DFT results

cristobalite-type BPO4 (I-4) by DFT (PBE) -> elastic constant C33 160.9 GPa, elastic constant C44 63.97 GPa, Poisson's ratio (Hill average) 0.112, longitudinal speed of sound in a polycrystal 7.240 km/s, transverse speed of sound in a polycrystal 4.786 km/s, elastic Debye temperature 700.7 K
GeC3O8 (C2) by DFT-LDA -> calculated smallest direct gap 4.143 eV
Cu3Mn (Cmmm), -0.75% uniaxial strain along [010] by DFT (PBEsol) (remark: not the ground state) -> volume 11.9 Å³ per atom
wilkmanite (Ni3Se4), +4.5% biaxial strain in the (010) plane, other dimensions held by LAK -> calculated band gap 0.00 eV [measured: unstrained Ni3Se4 (C2/m): band gap 0 eV (metallic, no gap)]
SnCdO2 (P4/nmm) by DFT-LDA -> hole mass (harmonic mean over directions) 0.637 m_e
HfAg4S4 (I-42m) by DFT (PBEsol) -> hole mass (harmonic mean over directions) 1.947 m_e
Al3ScO6 (P-3m1), -3% biaxial strain in the (0001) plane, other dimensions held by HSE06 hybrid DFT -> calculated band gap 6.00 eV
NbScN2I2 (P-6m2), -1.5% uniaxial strain along [0001] by PBE+D3(BJ) -> volume 19.2 Å³ per atom
VHfO4 (P21) by CHGNet 0.3.0 (machine-learned potential) (remark: doubtful: it relaxed to a cell whose proportions differ from the given one's by over 8%) -> lowest optical phonon at the zone centre (negative if imaginary) 93.80 cm⁻¹
SnGeSTe (R3m), +1.12% shear strain between [1-100] and [0001] by optB88-vdW -> calculated smallest direct gap 0.445 eV
Pt2CoFe9 (P2/m) by PET-OMat-S (machine-learned potential) -> volume 12.6 Å³ per atom
WZrS4 (P-6m2) by DFT-LDA -> bulk modulus 61 GPa
WHfCN (R3m) by r2SCAN meta-GGA -> density of states within about 0.2 eV of the Fermi level 0.298 states/eV per atom, mean Fermi velocity 6.715 10⁵ m/s
α-ZnSO4, -2% biaxial strain in the (100) plane by DFT (PBE) -> volume 11.7 Å³ per atom [measured: unstrained ZnSO4 (Pnma): volume 11.55 Å³/atom (diffraction)]
3R-InCuO2, +1% biaxial strain in the (10-10) plane by PBE+D3(BJ) -> volume 14.0 Å³ per atom [measured: unstrained InCuO2 (R-3m): volume 13.60 Å³/atom (diffraction)]
MoTiS4 (P2/m) by GFN1-xTB (tight binding) (remark: doubtful: it relaxed to a cell whose proportions differ from the given one's by over 8%) -> volume 18.5 Å³ per atom